Simulation summary

Within GGA-PBEsol, the (110) face of zincblende AlP (3.9 Å slab) is found to have a CBM depth below vacuum of 3.86 eV.

Experimentally, Tc (P63/mmc) has a band gap of 0 eV (a metal, no gap). Within GGA-PBEsol, fcc Tc is found to have a theoretical bandgap of 0.00 eV.

Within GGA-PBE, ordered In₀.₂₅Ga₀.₂₅Al₀.₅As₀.₅Sb₀.₅ (Fmm2) is found to have a cell volume per atom of 28.1 A^3/atom.

Within GGA-PBE, the (110) surface of TiTaRu2 (P4/mmm) (6.5 Å film) (remark: doubtful: it includes the strain energy of another functional's geometry) is found to have an E_surf of 2.27 J/m2.

TiHfZrNbO₈ (Pmmm) was studied in GGA-PBEsol, where its E_f equals -3.13 eV atom⁻¹.

Within PBE+D3(BJ), indium gallium aluminum nitride (InGaAl₄N₆) (Cm) (remark: doubtful: it includes the strain energy of another functional's geometry) is found to have an E_f of -1.19 eV atom⁻¹.

Silicon at the gallium position in ordered Ga₀.₅Al₁.₅O₃ (R3) (1 of 4 replaced) was studied in PW91 (remark: doubtful: it includes the strain energy of another functional's geometry), where its ΔE_sub equals 1.49 eV.

A neutral Sn vacancy (next to 3 C) in Sn3Si5C4Ge4 (P3m1) (48-atom cell) was studied in r²SCAN, where its average DOS within approximately ±0.4 eV of the Fermi level equals 0.192 states/eV per atom.

Within PET-MAD-S 1.6 (machine-learned potential), ordered PbS₀.₈Se₀.₂ (C2/m) (remark: without LO-TO splitting) is found to have a highest optical phonon frequency at Γ of 215 cm⁻¹.

Within r²SCAN, the (0001) surface of hexagonal diamond Sn (P63/mmc) (15.1 Å film, hydrogen-capped) is found to have a VBM depth below vacuum of 4.52 eV.

A neutral carbon vacancy (site 3 of 5) in aluminum hafnium zirconium carbide (Al₄HfZrC₅) (R3m) (33 atoms per supercell, pure elements as reference) was studied in PET-MAD-S 1.6 (machine-learned potential), where its defect formation energy equals 2.01 eV.

Within GGA-PBE, In₃P₂As (Imm2) is found to have an E_f of -0.25 eV atom⁻¹.

The (11-20) surface of Ge3SSeTe (P3m1) (4.0 Å film) was studied in GGA-PBE (remark: doubtful: the cells may differ in a second way, such as a distortion that only some of them made, so their differences needn't come from the stated change), where its theoretical bandgap equals 1.01 eV.

A sheet of Sn2SSe (P21/m) (1 layer) was studied in HSE03, where its VBM depth below vacuum equals 4.62 eV.

Within PET-OMat-S (machine-learned potential), a neutral Al vacancy (site 6 of 6) in Ta2NbWAl12 (Pmmm) (32-atom cell, from the pure elements) is found to have a defect formation energy of 1.93 eV.

A 2D form of ordered In₀.₅Ga₀.₅Se (P3m1) (number of layers: 3) was studied in DFT-LDA, where its energy of cleavage equals 0.16 J/m2.